compound & space group & measured & method & theoretical minimum direct band gap [eV] \\
\hline
pavonite (AgBi$_{3}$S$_{5}$) & - & band gap = 0.6 eV (polycrystal, 295 K, diffuse reflectance absorption edge) & LDA & 0.30 \\
K$_{2}$NaLaSb$_{2}$ & P$\bar{4}$m2, No. 115 & - & HSE06 & 1.89 \\